First-principles data

## CaPdZnGa in R3m, No. 160
DFT (PBEsol) results
V/N: 20.2 Å³ per atom

## Zr4NiRu in I422
MACE-MPA-0 (machine-learned potential) results
V/N: 19.4 Å³ per atom

## CaCo2Si2 in I4/mmm, No. 139, +1% uniaxial strain along [110]
BEEF-vdW results
V/N: 15.1 Å³ per atom

## NbW3 in Immm, at 8 GPa
DFT (r2SCAN) results
V/N: 15.9 Å³ per atom

## ZrV2S3Se3 in P3m1, No. 156
r2SCAN+D3(BJ) results
V/N: 20.7 Å³ per atom

## Cd4S2SeTe in R3m
vdW-DF-cx results
V/N: 28.1 Å³ per atom

## Cs3RbN6Cl2 in P4
SCAN+rVV10 results
V/N: 24.4 Å³ per atom

## Zr2TiN3 in Immm, No. 71
r2SCAN+D3(BJ) results
V/N: 11.2 Å³ per atom

## AgRhPbS4 in Imma
DFT (PBEsol) results
V/N: 20.7 Å³ per atom

## cubic BaMoO3, -0.5% uniaxial strain along [001]
PET-OMat-S (machine-learned potential) results
V/N: 14.1 Å³ per atom

## VW2B2 in P4/mbm, No. 127
SCAN results
V/N: 10.7 Å³ per atom

## Sn3GeS2Se6 in P3m1, No. 156
MACE-MPA-0+D3(BJ) (machine-learned potential) results
V/N: 23.9 Å³ per atom

## MgHgS2 in R3m, No. 160, at 4 GPa
DFT (r2SCAN) results
V/N: 22.9 Å³ per atom

## CsHI2 in I4/mcm
sX-LDA results
V/N: 38.4 Å³ per atom

## Mg3HgSe4 in P-43m, No. 215, +1.6% biaxial strain in the (111) plane
DFT (r2SCAN) results
V/N: 27.5 Å³ per atom

## anatase TiO2 in I4_1/amd, No. 141, +0.8% uniaxial strain along [001]
hybrid DFT (HSE06) results
V/N: 11.4 Å³ per atom
expt.: unstrained TiO2 (I41/amd): volume = 11.17 Å³/atom (diffraction)